1. 4H-SiC (space group P63mc, No. 186), uniaxial [0001] strain of -2.4%, laterally clamped: DFT (PBEsol) calculated E_gap 2.01 eV [measured: unstrained SiC (4H polytype, P63mc): band gap 3.26 eV]